First-principles data

## Cs₂SiP₂ in Ibam
DFT (r2SCAN) results
negative of the reaction energy for O₂ uptake: 8.75 eV per molecule
O₂ mass uptake (step 1): 10.5 %

## silver manganese oxide (AgMn₂O₄) in P2/m
r2SCAN+U results
formation energy per atom: -1.57 eV atom⁻¹

## cadmium cobalt iron oxide (Cd₂CoFeO₆) in R-3
r2SCAN+U results
formation energy per atom: -1.13 eV atom⁻¹

## V₂O₃F in Imma
r2SCAN+U+rVV10 fit to orders, Monte Carlo results
Curie temperature from exchange parameters fitted to energies of magnetic configurations: 191 K

## Zn3As2 in I-42d
hybrid DFT (HSE06) results
magnetic moment per atom: 0.00 μ_B/atom

## lithium lanthanum aluminum silicide (LiLa₄AlSi₄) in P4/m
r2SCAN+rVV10 results
volume: 24.3 A^3/atom

## cesium uranium selenide (CsU₂Se₆) in Immm
r2SCAN+rVV10 results
formation energy per atom: -1.36 eV atom⁻¹

## CsIO3 in R3m
evGW0 results
calculated band-gap energy: 5.27 eV
experiment: band gap = 4.2 eV (powder)

## hafnium tungsten oxide (HfW₂O₆) in P4₂/mnm, NM calculation
DFT (r2SCAN) results
density ρ: 10.19 g/cm3
crystal binding energy relative to isolated atoms: 6.87 eV atom⁻¹
N(E_F): 0.25 per eV per atom

## LiTiON in Imma
DFT (r2SCAN) results
magnetic moment per atom: 0.00 μ_B/atom

## orthorhombic TiNiSi
DFT (PBEsol) results
magnetic moment per atom: 0.00 μ_B/atom

## Ta5C2S4 in P3m1
DFT (PBE) results
volume: 17.8 A^3/atom